MgZn3O4 (magnesium zinc oxide) (space group Pm)
functional: r2SCAN meta-GGA
ρ_calc: 4.981 g/cc
average distance from each atom to its closest neighbor: 1.969 Å

WMo3S8 (tungsten molybdenum sulfide) (space group Pmm2)
functional: r²SCAN+rVV10
ρ_calc: 5.572 g/cc
average distance from each atom to its closest neighbor: 2.404 Å
lattice parameter along the a axis: 3.174 Å
length of lattice vector b: 12.43 Å
c-axis lattice parameter: 5.499 Å
average distance from the S site to its 3 nearest neighbors: 2.405 Å

PbSrF2I2 (space group R-3m)
functional: DFT (PBEsol)
ρ_calc: 5.616 g/cc
average distance from each atom to its closest neighbor: 2.835 Å
lattice parameter along the a axis: 4.102 Å
c-axis lattice parameter: 35.71 Å
average distance from the Pb site to its 6 nearest neighbors: 3.162 Å

Pb2ZrRuO6 (lead zirconium ruthenium oxide) (space group C2/m)
functional: DFT (PBE)
ρ_calc: 8.647 g/cc
average distance from each atom to its closest neighbor: 2.140 Å
lattice parameter along the a axis: 9.936 Å
length of lattice vector b: 5.755 Å
c-axis lattice parameter: 5.791 Å
lattice parameter β (conventional cell): 125.4 degrees

C (space group Fd-3m)
functional: DFT (PBE)
ρ_calc: 3.497 g/cc
average distance from each atom to its closest neighbor: 1.547 Å
lattice parameter along the a axis: 3.573 Å
average distance from the C site to its 4 nearest neighbors: 1.547 Å
experimental value: density = 3.52 g/cm³ (diamond, 300 K), a = 3.57 Å (diamond)

Ti4C3N (space group R-3m)
functional: DFT (PBEsol)
ρ_calc: 5.143 g/cc
average distance from each atom to its closest neighbor: 2.121 Å
lattice parameter along the a axis: 3.022 Å
c-axis lattice parameter: 29.57 Å
average distance from the Ti site to its 6 nearest neighbors: 2.136 Å

PbC (space group R-3m)
functional: DFT-LDA
ρ_calc: 8.988 g/cc
average distance from each atom to its closest neighbor: 1.878 Å
lattice parameter along the a axis: 3.536 Å
c-axis lattice parameter: 22.44 Å
average distance from the Pb site to its 3 nearest neighbors: 2.454 Å

BiAsSTe2 (space group R3m)
functional: PBE+D3(BJ)
ρ_calc: 6.934 g/cc
average distance from each atom to its closest neighbor: 2.871 Å
lattice parameter along the a axis: 4.073 Å
c-axis lattice parameter: 28.57 Å
average distance from the As site to its 6 nearest neighbors: 2.806 Å